DFT (PBEsol) predicts that orthorhombic Zn₂Al₃GaSe₄S₄ [No. 16] has a volume of 22 Å³ per atom.

r2SCAN+D3(BJ) predicts that C49 HfGe₂ has a density of states within about 0.2 eV of the Fermi level of 0.277 states/eV per atom.

EAM (force field) predicts that tetragonal Co₂NiAg [No. 139] has a bulk modulus of 147 GPa.

r2SCAN-L gives monoclinic La₄As₂SbBi [No. 10] a density of states within about 0.4 eV of the Fermi level of 0.150 states/eV per atom.

OFR2 predicts that L21 HfPd₂Sn (remark: doubtful: it includes the strain energy of another functional's geometry) has a formation energy of -0.7 eV per atom.

DFT (r2SCAN) predicts that Ti2BiSb [P21] has a volume of 21 Å³ per atom.

DFT (PBEsol) gives the (110) facet of orthorhombic FeIrCo₄ [No. 47] (6.2 Å film) (remark: not the ground state) a calculated band gap of 0.0 eV.

DFT (r2SCAN) predicts that trigonal Yb₂O₂Se [No. 164] has an onset of strong absorption (10 per μm) of 4.459 eV, a reflectance at 589 nm of 16.46 %, a refractive index at 589 nm of 2.365, an extinction coefficient at 589 nm of 0.000, a refractive index at 193 nm of 3.073 and an extinction coefficient at 193 nm of 1.185.

DFT (r2SCAN) predicts that Ni replacing Pt in cubic LaPt₄Zn [No. 216] (1 in 16) has a lattice constant a of 7.595 Å, a mean distance from the doped site to its 6 nearest neighbours of 2.555 Å and a change in volume per atom of -0.776 %.

DFT (PBEsol) predicts that the (100) surface of SrPd4In6 [I-42m] (10.5 Å film) has a density of states within about 0.2 eV of the Fermi level of 0.575 states/eV per atom.

PBEsol+SOC predicts that the (0001) facet of trigonal Co₂Si₃ [No. 164] (9.3 Å film) (remark: doubtful: a missing or small moment may come from starting with too little spin, or none) has a work function of 4.7 eV.

DFT (r2SCAN) gives orthorhombic V₃Cu [No. 65] a density of states within about 0.2 eV of the Fermi level of 0.883 states/eV per atom and a mean Fermi velocity of 3.412 10⁵ m/s.

hybrid DFT (HSE06) predicts that a neutral missing Nb atom in orthorhombic NbRuAu [No. 63] (36-atom cell, from the pure elements) (remark: doubtful: it includes the strain energy of another functional's geometry) has a formation energy of 3.1 eV.

As measured, undoped ZrSiO4 (I41/amd) has a band gap of 7.1 eV (estimate from synchrotron-excited luminescence spectra). DD-RSH-CAM gives Cr substituting for Si in reidite (ZrSiO4) [I41/a] (1 in 8) a calculated widest gap near the Fermi level of 5.689 eV, a calculated gap between filled and empty levels of 5.689 eV, a net spin moment of the cell of 2 μB and a largest spin moment on one atom of 1.761 μB.

r2SCAN+SOC gives Cd replacing Ga in orthorhombic La₂GaAl₅ [No. 38] (1 in 4) a density of states within about 0.4 eV of the Fermi level of 0.341 states/eV per atom.

DFT (r2SCAN) predicts that Pt replacing Co in tetragonal TaNbRu₅Co [No. 123] (1 in 4) has a density of states within about 0.4 eV of the Fermi level of 1.020 states/eV per atom.

DFT (PBEsol) predicts that F replacing O (site 3 of 3) in triclinic CuTiO₃ [No. 2] (1 in 18) (remark: doubtful) has a net spin moment of the cell of 0.220 μB and a largest spin moment on one atom of 0.490 μB.

PBEsol+DMFT predicts that orthorhombic ScZrRuIr [No. 44] has a largest lasting moment of a d shell in the paramagnet of 0.059 μB, a largest instantaneous moment of a d shell of 1.453 μB and a mass enhancement of the quasiparticles of 1.067.

r2SCAN+D3(BJ) gives a free-standing 2D crystal of monoclinic HfTiSSe₃ [No. 6] (3 layers) a mean distance to the nearest neighbour of 2.522 Å, a height between the outermost atoms of 15.30 Å and a mean spacing of the layers of 6.066 Å.

r2SCAN+D4 predicts that Bi substituting for Si in Cu2SiSe3 [Cmc21] (1 in 6) (remark: doubtful: it includes the strain energy of another functional's geometry) has a substitution energy of 1.3 eV.

DFT (r2SCAN) predicts that a neutral missing Cu atom (site 1 of 4) in trigonal MgCu₈In₃ [No. 156] (36-atom cell) has a density of states within about 0.4 eV of the Fermi level of 0.279 states/eV per atom.

DFT (PBEsol) gives the (100) facet of perovskite LuGaO₃ [No. 62] (5.5 Å film) an ionization energy of 5.8 eV.

HLE16 gives monoclinic LuBiO₄ [No. 13] (remark: doubtful) a hole mass (harmonic mean over directions) of 2.257 m_e.

DFT (r2SCAN) predicts that Se replacing Te (site 5 of 6) in monoclinic Mg₂Cd₅STe₆ [No. 8] (1 in 12) has a substitution energy of -0.4 eV.